HSE06, on the structure from r²SCAN, of the electrons alone, at long wavelengths run on Ba3SrTa2O9 in P-3m1 finished: HSE06 refractive index = 1.975, optical birefringence from the HSE06 hybrid functional = 0.053
HSE06, on the structure from r²SCAN+rVV10, of the electrons alone, at long wavelengths run on ZnGeN2 in I-42d finished: HSE06 refractive index = 2.282, optical birefringence from the HSE06 hybrid functional = 0.009 [experiment: ZnGeN2 (alloy, P63mc): refractive index 2.35 (film, at 632.8 nm, rutile prism coupling)]
HSE06, on the structure from r²SCAN+U, of the electrons alone, at long wavelengths run on BaMg2Mo3O12 in R-3c, #167 finished: HSE06 refractive index = 1.657, optical birefringence from the HSE06 hybrid functional = 0.025
HSE06, on the structure from HSEsol, of the electrons alone, at long wavelengths run on Mg2SeS in R-3m finished: HSE06 refractive index = 2.330, optical birefringence from the HSE06 hybrid functional = 0.009
HSE06, on the structure from r²SCAN+rVV10, of the electrons alone, at long wavelengths run on sulvanite Cu3NbS4 in P-43m, #215 finished: HSE06 refractive index = 2.374, optical birefringence from the HSE06 hybrid functional = 0.000
HSE06, on the structure from r²SCAN+rVV10, of the electrons alone, at long wavelengths run on CsSrTeCl in P4/nmm, #129 finished: HSE06 refractive index = 1.926, optical birefringence from the HSE06 hybrid functional = 0.106
HSE06, on the structure from HSEsol, of the electrons alone, at long wavelengths run on Be2PdS3 in P42/mmc, #131 finished: HSE06 refractive index = 2.606, optical birefringence from the HSE06 hybrid functional = 0.076
HSE06, on the structure from r²SCAN+rVV10, of the electrons alone, at long wavelengths run on NaBeAs in P4/nmm, #129 finished: HSE06 refractive index = 2.705, optical birefringence from the HSE06 hybrid functional = 0.323
HSE06, on the structure from r²SCAN, of the electrons alone run on InBF4 in I-42m, #121 finished: HSE06 refractive index = 1.497, optical birefringence from the HSE06 hybrid functional = 0.019
HSE06, on the structure from HSEsol, of the electrons alone, at long wavelengths run on chalcopyrite AgGaS2 finished: HSE06 refractive index = 2.407, optical birefringence from the HSE06 hybrid functional = 0.049 [experiment: refractive index 2.4 (chalcopyrite), size of the birefringence 0.054 (at 10600 nm)]
HSE06, on the structure from HSEsol, of the electrons alone, at long wavelengths run on Be5Ga4B6S20 in I-4, #82 finished: HSE06 refractive index = 2.411, optical birefringence from the HSE06 hybrid functional = 0.061
HSE06, on the structure from r²SCAN, of the electrons alone, at long wavelengths run on low-pressure Mg3BN3 finished: HSE06 refractive index = 1.926, optical birefringence from the HSE06 hybrid functional = 0.213